ZrHfN [#65], (100) face, film thickness 15.0 Å
functional: AM05
electronic density of states near the Fermi level (within about 0.2 eV): 0.637 states/eV per atom

Rb2SbCl6 [#225]
functional: PBEsol
electronic density of states near the Fermi level (within about 0.2 eV): 0.354 states/eV per atom

Ga4TeSe2S [#156], neutral Ga on the Se site (site 1 of 2), calculated in a cell of 32 atoms
functional: PBE+D3(BJ)
average outward displacement of the defect's nearest neighbors: 0.105 Å
max. displacement of host atoms: 0.138 Å

Cd3Se2Te [#36], (110) face, film thickness 8.7 Å
functional: r2SCAN
ionization energy: 5.92 eV

Ni, (111) film, ≈10 Å thick, Ni → Ag substitution at the outermost Ni sites
functional: PBE
net magnetization: 0.34 μB per atom

Ga4Na [#139]
functional: rev-vdW-DF2
calculated electronic band gap: 0.00 eV

ZrRbKF6 [#164]
functional: vdW-DF
mean atomic volume: 18.1 Å³/atom

TiPtSi [Pnma], (010) surface, 9.4 Å film
functional: HSEsol
work function Φ: 4.84 eV

ordered Ga0.5Al0.5P [#160]
functional: PBEsol
lattice parameter a: 3.838 Å
cell parameter along the c axis: 19.32 Å

Zn3AgTiP4 [#215]
functional: PBE
remark: doubtful
electronic density of states near the Fermi level (within about 0.4 eV): 0.386 states/eV per atom

TiVO4 [Cmmm]
functional: WC
electronic density of states near the Fermi level (within about 0.4 eV): 0.420 states/eV per atom
spin polarisation in the vicinity of the Fermi level: 90.92 %
maximum local spin moment: 0.897 μ_B

Mo2NbCN2 [#156], (11-20) face, film thickness 4.4 Å
functional: r2SCAN
remark: doubtful: it includes the strain energy of another functional's geometry
surface energy γ: 2.92 J m⁻²

ZnPt, (001) film, about 7 Å thick, with Hg for the outermost Pt
functional: PBEsol
mean nearest-neighbour distance: 2.547 Å
vertical distance between the top and bottom atoms: 6.319 Å
minimum distance d_min from a substitution site to any atom in the rest of the slab: 2.605 Å

CrSBr [#59], sheet, 1 monolayer
functional: LDA
maximum local spin moment: 3.203 μ_B

TaSiC2 [#156]
functional: optB86b-vdW
electronic density of states near the Fermi level (within about 0.4 eV): 0.293 states/eV per atom

ordered Ta0.2Nb0.8N [#38]
functional: PBEsol
electronic density of states near the Fermi level (within about 0.4 eV): 0.117 states/eV per atom

SnPb2Se3 [#164], (11-20) face, film thickness 8.6 Å
functional: HSE06
calculated minimum direct band gap: 1.527 eV
experiment: SnPb2Se3 (alloy, Fm-3m): band gap 0.1 eV (film, doped, 2 K, infrared Landau-level magneto-spectroscopy)

ordered Cd0.5Hg0.5S [#8], Mn-on-Cd substitution, 25% Mn-doped, under +0.8% (10-10) epitaxial strain
functional: HSEsol
remark: doubtful: the step to a band edge, which was taken from another method's bands, may not hold here
calculated largest E_g near the Fermi energy: 0.926 eV
calculated highest occupied to lowest unoccupied eigenvalue gap: 0.926 eV

1T-NbSe2
functional: PBE+D3(BJ)
mean atomic volume: 20.7 Å³/atom
experiment: NbSe2 (P-6m2): volume 21.56 Å³/atom (diffraction)

WTa5C6 [#65]
functional: PET-OMAD-S (machine-learned potential)
mean atomic volume: 10.8 Å³/atom

IrPtSi2 [P21/m], Ag substituting for Ir, 1 in 8
functional: PBE
electronic density of states near the Fermi level (within about 0.4 eV): 0.187 states/eV per atom

Al2InSb3 [#156]
functional: HSE06@PBE
calculated minimum direct band gap: 1.075 eV

AlCu3 [#11], neutral Cu vacancy (next to 1 Al and 11 Cu), calculated in a cell of 32 atoms
functional: PBEsol
average outward displacement of the defect's nearest neighbors: -0.027 Å
max. displacement of host atoms: 0.090 Å

Sn2GeSiO8 [#44]
functional: LDA
ΔE_f: -2.11 eV/atom

Sn2CuAu [#187], (11-20) face, film thickness 8.6 Å
functional: PBE
surface energy γ: 0.68 J m⁻²

TiPbS2Se2 [P3m1], Nb substituting for Pb, 1 in 4
functional: LDA
electronic density of states near the Fermi level (within about 0.4 eV): 0.444 states/eV per atom

ScCdInO4 [R3m], (11-20) surface, 3.5 Å film
functional: PBE
ionization energy: 6.00 eV

Bi2BrI3Cl2, sheet
functional: PBE+D3(BJ)
remark: doubtful
ionization energy: 6.77 eV

beta-GaLiO2, (100) face, film thickness 10.8 Å
functional: HSE06
ionization energy: 6.79 eV

CuAuI2 [#156]
functional: PBE
lattice parameter a: 4.422 Å
cell parameter along the c axis: 7.382 Å
crystallographic density D_x: 6.832 g/cm3
mean nearest-neighbour distance: 2.666 Å
minimum nearest-neighbour distance: 2.619 Å

SnSi2Ge3 [#119], (100) face, slab thickness 4.0 Å, H-passivated
functional: PBE0@PBE
calculated minimum direct band gap: 2.858 eV

FeB-type TiSi [#62], (100) face, film thickness 6.5 Å
functional: PW91
remark: doubtful
work function Φ: 2.72 eV